In$_2$Lu$_2$SeTe$_3$ [R-3m, rhombohedral]
functional: r2SCAN
volume: 32.0 Å³ per atom

AlBaBiO$_6$Sr [I-4, tetragonal]
functional: r2SCAN
volume: 13.0 Å³ per atom

GaBO3 [P21]
functional: r2SCAN
volume: 10.2 Å³ per atom
observed: GaBO3 (R-3c): volume = 8.53 Å³/atom (100 K, diffraction)

Lu7BiMo4O24 [C2]
functional: r2SCAN+U
volume: 12.4 Å³ per atom